First-principles data

## MoW2Ge (Ama2), on the lattice of MoCr2Ge
PBEsol results
theoretical band gap: 0.0 eV

## chalcopyrite magnesium silicon diphosphide, -4.5% [110] uniaxial strain, lateral dimensions fixed
GW (G0W0@r2SCAN) results
theoretical band gap: 2.2 eV
experiment: unstrained MgSiP2 (chalcopyrite, I-42d): band gap = 2.34 eV (UV-vis-NIR transmittance)

## SnSiTe3 (P-31m, #162), (0001)-plane biaxial strain: +0.75%
HSE06 results
theoretical band gap: 0.0 eV

## CsBe4As3 (P4/mmm)
PBEsol results
theoretical band gap: 0.4 eV

## Sn3Y (Pm-3m, #221), at the lattice parameters of USn3
PBEsol+U results
theoretical band gap: 0.0 eV

## PtTe2O8 (C2/m)
rev-vdW-DF2 results
theoretical band gap: 0.9 eV

## ordered In0.5Al0.5Sb (R3m, #160), (0001)-plane biaxial strain: +1%
HSE06 results
theoretical band gap: 0.9 eV

## L12 Pt3Cr, (110)-plane biaxial strain: -1.5%
r2SCAN results
theoretical band gap: 0.0 eV

## Al4Ga4N5As3 (P3m1, #156)
HSE06 results
theoretical band gap: 0.0 eV

## Pb2CdSnS4 (P4mm), +1.5% biaxial strain in the (001) plane, other dimensions held
HSE06 results
theoretical band gap: 0.5 eV

## CaO6Br2 (C2/c, #15)
r2SCAN results
theoretical band gap: 4.4 eV

## MnS6F2 (C2/m, #12), spins antiparallel between neighbouring (001) planes
HSE06 results
theoretical band gap: 2.5 eV

## NbRe (Cmmm)
LDA results
theoretical band gap: 0.0 eV
experiment: NbRe (phase not stated): band gap = 0 eV (a metal, no gap)

## Pt3Si (C2/m, #12), biaxially strained by +1.5% in the (001) plane, cell otherwise fixed
r2SCAN results
theoretical band gap: 0.0 eV

## CuAuPtSc (Pmmm, #47), at the lattice parameters of ScPtNiCu
optB88-vdW results
theoretical band gap: 0.0 eV

## SnIn3Pd12 (P4/mmm, #123), at the lattice parameters of Ag12In3Sn
HSEsol results
theoretical band gap: 0.0 eV

## ordered CdSe0.25Te0.75 (P3m1, #156), at the lattice parameters of Cd4STe3
HSE12 results
theoretical band gap: 1.5 eV

## PdCo2SiO4 (Fmm2, #42), biaxially strained by +3% in the (001) plane, cell otherwise fixed
PBEsol results
theoretical band gap: 0.0 eV

## GaTi2N (P63/mmc, #194), ε_[0001] = +1.5%, uniaxial
PBEsol results
theoretical band gap: 0.0 eV

## Sn7S2Se2Te3 (R-3m, #166), (0001)-plane biaxial strain: -1.2%
PBEsol results
theoretical band gap: 0.0 eV

## Mg2CdZnS4 (P3m1), -1.2% biaxial strain in the (0001) plane
HSE06 results
theoretical band gap: 3.0 eV

## Co13Ti3 (P-6m2, #187), at 4 GPa
PBEsol results
theoretical band gap: 0.0 eV

## zirconium silicon selenide (ZrSiSe) (P4/nmm, #129)
HSE06 results
theoretical band gap: 0.0 eV

## Hf6ZnBi2 (P-62m)
mBEEF results
theoretical band gap: 0.0 eV

## Pt2MoSe5Te (Cm, #8), +1.5% [010] uniaxial strain, lateral dimensions fixed
HSE06 results
theoretical band gap: 0.5 eV

## brookite titanium(IV) oxide (Pbca, #61)
TPSS results
theoretical band gap: 2.4 eV
experiment: band gap = 3.2 eV (brookite)

## Cr4RuIr4 (Imm2)
PBEsol results
theoretical band gap: 0.0 eV

## CuPd3O (Pm-3m, #221)
HSE06 results
theoretical band gap: 0.0 eV

## Al3Zn2 (P-3m1, #164), at the lattice parameters of Au2Al3
WC results
theoretical band gap: 0.0 eV

## Ti2VSi2C5 (P3m1, #156), (11-20)-plane biaxial strain: +3%
r2SCAN results
theoretical band gap: 0.0 eV

## InZnY2 (Fm-3m, #225)
HSE06 results
theoretical band gap: 0.0 eV

## Mo2TiS8 (P-3m1, #164), at 1 GPa
r2SCAN+D3(BJ) results
theoretical band gap: 0.3 eV